crystal & space group & case & method & remark & result & lab value \\
\hline
Cu6La9Sr2BaN12 & Amm2 & - & r²SCAN & - & density 6.58 g/cm³; energy above competing phases 35 meV/atom; cohesive energy 5.10 eV/atom; states at Fermi level 0.21 per eV per atom & - \\
SnTi3Mn2O12 & Cmmm & - & r2SCAN+U & - & density 5.04 g/cm³; energy above competing phases 28 meV/atom & - \\
Ti4GdC2O4 & P2/m & - & r²SCAN & - & bulk modulus 187 GPa & - \\
WTaRu2O8 & Imm2 & - & r²SCAN & - & net magnetic moment 0.08 μB/atom & - \\
(101) WCrSr2O6 double perovskite surface & I4/m & - & r²SCAN & - & work function 2.89 eV & - \\
MgPb3Se4 & Cmmm & - & r2SCAN+rVV10 & - & net magnetic moment 0.00 μB/atom & - \\
Co2Pt5B2 & P-3m1 & - & LDA & the magnetic order is undecided & net magnetic moment 0.00 μB/atom & - \\
Ti17O32 & C2/m & - & r²SCAN & - & calculated band gap 0.00 eV & - \\
MnNi12Ga2Sb & I4/mmm & - & r²SCAN & - & bulk modulus 192 GPa & - \\
ordered Mg0.5Zn0.5O & I41/amd & Au at an interstitial site (Au_i) & the study of a defect (r2SCAN, against HSE06's band edges) & - & defect's formation energy in mid-gap, under the growth that favours it 7.42 eV; mid-gap cost of interstitial Au from its element 7.42 eV & - \\
Hf3Cu4Sn4 & P-43m & (221) surface & r²SCAN & - & surface energy 1.46 J/m2 & - \\
RbSn12Te12I & R-3 & - & r2SCAN+rVV10 & - & calculated band gap 0.39 eV & - \\
Nb2CdCaO7 & Ima2 & - & GGA-PBEsol & - & net magnetic moment 0.00 μB/atom & - \\
RbNbO3 & P2/c & - & r²SCAN & - & volume 17.4 Å³/atom & RbNbO3 (P-1): volume 17.27 Å³/atom (diffraction) \\
PtCu6O8 & Pmmm & - & r²SCAN & - & volume 11.4 Å³/atom & - \\
(110) GaNiFe2 surface & F-43m & slab: large & RPBE & - & adsorption energy of C by RPBE 1.68 eV; adsorption energy of O by RPBE -0.30 eV; adsorption energy of C less that of O by RPBE 1.98 eV & - \\